Computed values

Calculations on wurtzite ZnS (P63mc) (-2% biaxial strain in the (0001) plane) with PBE (remark: without LO-TO splitting) yield a top zone-centre optical mode of 328 cm-1. Experiment gives unstrained ZnS (F-43m) a highest zone-centre phonon of 277.5 cm⁻¹ (16 K, Raman scattering).
Calculations on ordered CdS0.5Se0.5 (P3m1) (at p = 2 GPa) with Stillinger-Weber (force field) yield a cell volume per atom of 25.4 A^3/atom.
Calculations on a two-dimensional structure of WSSe with MS2 yield a heat of formation of -0.40 eV/atom.
Calculations on Mg5Zn2O7 (C2/m) with MACE-MPA-0+D3(BJ) (machine-learned potential) yield a bulk modulus B of 165 GPa.
With PBEsol, we obtain for LaRu3Si2 (P6/mmm) (under biaxial strain of -1.2% in the (0001) plane) a mean density of states in a window of roughly ±0.2 eV centred on E_F of 0.882 states/eV per atom, an energy relative to the unstrained structure of 3.833 meV/atom and a mean in-plane stress (negative in compression) of -3.103 GPa.
With PBE, we obtain for TaWMo2 (Cmm2) (remark: doubtful: it includes the strain energy of another functional's geometry) a heat of formation of -0.05 eV/atom.
Calculations on ordered Sn0.5Ge0.5 (I-4m2) (+1.2% uniaxial deformation along [110]) with PBEsol yield a mean density of states in a window of roughly ±0.2 eV centred on E_F of 0.434 states/eV per atom, an average Fermi velocity of 12.60 10⁵ m/s and an axial stress under uniaxial loading (tensile positive) of 1.292 GPa.
Calculations on HfSnS2Se2 (P3m1) (under biaxial strain of -3% in the (0001) plane) with GW (G₀W₀@PBE) yield a calculated VBM–CBM gap of 0.94 eV.
Calculations on a two-dimensional structure of cadmium(II) sulfide (CdS) with GLLB-SC yield a CBM effective mass of 0.45 mₑ.
With GW (G₀W₀@PBE), we obtain for wurtzite gallium(III) arsenide a calculated direct gap E_g,dir of 1.182 eV. Measurements on GaAs (cubic, F-43m) find a band gap of 1.42 eV (direct).
Calculations on Ge2Sc2Te5 (P-3m1) (P-3m1 ordering, 29% unlike pairs) with HSE06 yield a calculated VBM–CBM gap of 1.04 eV.
Calculations on ordered ZnGe0.5Si0.5N2 (Pc) with PET-MAD-S 1.6 (machine-learned potential) yield a G_H of 112.2 GPa and a Hill Young's modulus E_H of 281.3 GPa.